First-principles data

As measured, TiSrO3 (Pm-3m) has a volume of 11.91 Å³/atom (diffraction). tausonite (TiSrO₃) was studied in RPBE, where its volume equals 12.5 Å³/atom.
In₂S₃ (space group #166) (under biaxial strain of -0.75% in the (0001) plane) was studied in PET-OMat-S+D3(BJ) (machine-learned potential), where its softest optical mode frequency at q = 0 (negative if unstable) equals -66.18 cm⁻¹.
VCoSi₄ (space group #166) was studied in PET-OMat-S (machine-learned potential) (remark: without LO-TO splitting), where its highest Γ-point phonon frequency equals 400 cm⁻¹.
Mg₂Li (space group #164) was studied in PBE+D3(BJ), where its computed electronic band gap equals 0.00 eV.
Nb4CrC2N3 (space group P-6m2) was studied in PET-OMat-S (machine-learned potential), where its shear modulus (VRH average) equals 201.2 GPa, its VRH-averaged elastic modulus E equals 495.7 GPa, its stiffness matrix element C11 equals 547.6 GPa, its stiffness matrix element C12 equals 171.3 GPa, its stiffness matrix element C13 equals 159.8 GPa and its stiffness matrix element C33 equals 714.6 GPa.
Within DFT (PBEsol), AlNa₃SiSe (space group #46) is found to have a crystal density of 2.292 g/cm³, an average nearest-neighbor distance of 2.729 Å, a lattice parameter along the a axis of 6.113 Å, a b-axis lattice constant of 13.67 Å, a length of lattice vector c of 7.039 Å and a mean distance d_avg of the 2 nearest atoms from the Si site of 2.454 Å.
Measurements on BaZrO3 (Pm-3m) find a smallest direct gap of 4.89 eV (cubic perovskite, UV-visible transmittance). cubic BaZrO3 (space group Pm-3m) was studied in DFT (PBE), where its computed Eg^dir equals 3.406 eV.
When unstrained AgO (P21/c) is measured, the band gap is 1.1 eV (upper end of a quoted experimental range). AgO (space group #131) (under biaxial strain of +1.5% in the (001) plane) was studied in DFT (PBE), where its computed electronic band gap equals 0.00 eV.
When CoHf (Pm-3m) is measured, the volume is 15.84 Å³/atom (diffraction). B2 CoHf was studied in MACE-MPA-0 (machine-learned potential), where its volume equals 15.6 Å³/atom.
Within DFT (PBEsol), Zn₂SeTe (space group #156) is found to have an effective mass of electrons of 0.09 m₀.
When Zn2MgO3 (alloy, P63mc) is measured, the band gap is 3.99 eV (film, optical transmission). Zn₂MgO₃ (space group #156) was studied in HSE06@PBE, where its computed electronic band gap equals 3.05 eV.
In the lab, WO3 (P6/mmm) at ambient pressure shows a volume of 14.99 Å³/atom (diffraction). hexagonal WO₃ (space group #191) (P = 20 GPa) was studied in SevenNet-0 (machine-learned potential), where its volume equals 14.2 Å³/atom.
Within PET-OMAD-S (machine-learned potential), SnPb2S3 (space group I4/mmm) (-0.75% uniaxial strain along [001]) is found to have an E(ε) − E(0) of 0.632 meV/atom and a uniaxial normal stress (compression negative) of -1.085 GPa.
Re₂SSe₃ (space group #156) was studied in PBE+D3(BJ), where its volume equals 18.3 Å³/atom.
Ti2SiGe (space group C2/m) was studied in RPBE, where its volume equals 16.0 Å³/atom.
AlPS4 (space group I222) (+0.8% biaxial strain in the (001) plane) was studied in MACE-MPA-0+D3(BJ) (machine-learned potential) (remark: doubtful: it relaxed to a cell whose proportions differ from the given one's by over 8%; without LO-TO splitting), where its highest Γ-point phonon frequency equals 568 cm⁻¹.
Within PBE+D3(BJ), WReS₂Se₂ (space group #156) is found to have a volume of 18.3 Å³/atom.
Within DFT (PBEsol), Nb₂Ta₃C₅ (space group #8) (under uniaxial strain of +1% in the [001] direction) is found to have a lattice parameter along the a axis of 12.53 Å, a b-axis lattice constant of 3.022 Å, a length of lattice vector c of 6.024 Å, a crystal density of 11.52 g/cm³, an average nearest-neighbor distance of 2.245 Å and a shortest Ta nearest-neighbour distance of 2.236 Å.
Within r2SCAN+D3(BJ), AsS (space group P63/mmc) is found to have an average DOS within approximately ±0.2 eV of the Fermi level of 0.434 states/eV per atom, a mean magnitude of the group velocity on the Fermi surface of 9.415 10⁵ m/s and an energy relative to the P21/c phase of 516.3 meV/atom.
Within r2SCAN meta-GGA, Nb3WC2 (space group Cm) (+0.5% uniaxial strain along [001]) is found to have a computed electronic band gap of 0.00 eV.
As measured, SnBaO3 (Pm-3m) has a volume of 13.87 Å³/atom (diffraction). Within r2SCAN meta-GGA, cubic SnBaO₃ (space group #221) is found to have a volume of 14.1 Å³/atom.
PdGeO₂ (space group #166) (under biaxial strain of +1.2% in the (0001) plane) was studied in vdW-DF-cx, where its average DOS within approximately ±0.2 eV of the Fermi level equals 0.601 states/eV per atom and its mean magnitude of the group velocity on the Fermi surface equals 2.606 10⁵ m/s.
Experimentally, LiBr (Fm-3m) has a band gap of 7.6 eV. LiBr (space group #194) was studied in r2SCAN meta-GGA, where its computed Eg^dir equals 5.804 eV.
Within r2SCAN meta-GGA, Co₄Ir₂MoW (space group #38) is found to have a net magnetic moment μ of 0.42 Bohr magnetons per atom.